Calculated properties

Task: estimate the PBE result for rhombohedral KLiNb2O6 (space group R3m, no. 160).
Answer: V/N 17 A^3/atom

Task: estimate the PBE result for orthorhombic Ag5PS4Cl2 (space group Amm2, no. 38).
Answer: me* 0.23 m₀

Q: What does PBE give for cubic MnCd3O4 (space group Pm-3m, no. 221) (remark: not the ground state)?
A: The density ρ is 7.213 g/cm3, the mean distance to the closest neighbouring atom is 2.359 Å, the a is 4.718 Å and the average Mn-site bond length (6 nearest neighbors) is 2.359 Å.

Task: estimate the GW (G0W0 from PBE) result for CdZnSSe (space group Pmm2) (+3.6% uniaxial strain along [010]).
Answer: calculated minimum direct band gap 1.716 eV
When Cd0.5Zn0.5S0.5Se0.5 (wurtzite, P63mc) is measured, the band gap is 2.45 eV (film, 300 K, optical transmission).

Q: What does LDA give for trigonal Ga4PAs3 (space group P3m1, no. 156)?
A: The calculated E_gap is 0.7 eV.
When Ga4PAs3 (alloy, F-43m) is measured, the band gap is 1.72 eV (film, photoluminescence).

Q: What does PBEsol give for cubic BaTaSbO6 (space group F-43m, no. 216)?
A: The me* is 0.36 m₀.

Q: What does PBE+D3(BJ) give for beta-ReCl4 (space group P2/c, no. 13) (+1% uniaxial strain along [001])?
A: The V/N is 24 A^3/atom.

Task: estimate the PET-OMat-S (machine-learned potential) result for Ru2CoNiAl4 (space group R-3m).
Answer: polycrystalline shear modulus in the Voigt-Reuss-Hill approximation 107.7 GPa, Hill-averaged Young's modulus 270.5 GPa, C11 334.6 GPa, C12 114.5 GPa, C13 105.0 GPa and C33 345.1 GPa

Q: What does rVV10 give for cubic BaSi2 (space group P4_332, no. 212)?
A: The V/N is 26 A^3/atom.
Measurements on BaSi2 (P-3m1) find a volume of 25.20 Å³/atom (diffraction).

Q: What does PBEsol give for CsCl-type TiAu (remark: doubtful)?
A: The density ρ is 12.15 g/cm3.

Task: estimate the rev-vdW-DF2 result for trigonal MnNbCl6 (space group P-31m, no. 162) (on the lattice of MnNbBr6).
Answer: maximum spin magnetic moment on a single atom 4.213 μB

Task: estimate the PBEsol result for monoclinic Hf3SiSe8 (space group C2/m, no. 12).
Answer: V/N 23 A^3/atom